First-principles data

HSE06 run on RhZnCu4 intermetallic (space group F-43m, #216) finished: calculated band gap = 0.00 eV
LMBJ run on KSr2NSe (space group P4/mmm) finished: calculated band gap = 0.25 eV
r²SCAN run on magnesium nitride Mg3N2 (space group R-3c, #167), pressurized to 16 GPa finished: calculated band gap = 2.45 eV [lab value: Mg3N2 (anti-bixbyite, Ia-3) at ambient pressure: band gap 2.8 eV]
HSE06 run on Nb2WS2Se4 (space group P3m1, #156) finished: calculated band gap = 0.00 eV
r2SCAN+rVV10 run on MnPd2Cu intermetallic (space group Fm-3m, #225) finished: calculated band gap = 0.00 eV
HISS run on Mg4SeTe3 (space group R3m) finished: calculated band gap = 3.20 eV
optB88-vdW run on Mg2SSe (space group R-3m) finished: calculated band gap = 2.06 eV
r2SCAN0 run on CuAu-I ordered InGaAs2 (space group P-4m2) finished: calculated band gap = 1.51 eV [lab value: Ga0.5In0.5As (alloy, F-43m): band gap 0.72 eV (polycrystal, 300 K, direct, n = 5e16 to 2.5e18 cm-3, photoconductivity)]
HSE06 run on Sr6AsN (space group C2/m, #12), -3% [100] uniaxial strain finished: calculated band gap = 0.00 eV
HSE06 run on silver copper chloride Ag3CuCl4 (space group I-42m, #121), (100) plane strained biaxially by +3.6%, remaining dimensions unchanged finished: calculated band gap = 2.14 eV
HSE06+D3 run on N (space group C2221, #20) finished: calculated band gap = 9.55 eV [lab value: N2 (Pa-3): optical gap 8.5 eV (film, 6 K, VUV absorption)]
HSE06 run on Cs2ThBrCl4I (space group I4mm) finished: calculated band gap = 5.11 eV
HSE06 run on Sr2CdI6 (space group C2/m) finished: calculated band gap = 3.30 eV
GGA-PBEsol run on Al2NaS3I (space group Cm, #8) finished: calculated band gap = 2.31 eV
r²SCAN run on strontium gold phosphide Sr2AuP (space group R3m, #160) finished: calculated band gap = 0.59 eV
GGA-PBEsol run on Hf3MoAl2 intermetallic (space group P-3m1, #164) finished: calculated band gap = 0.00 eV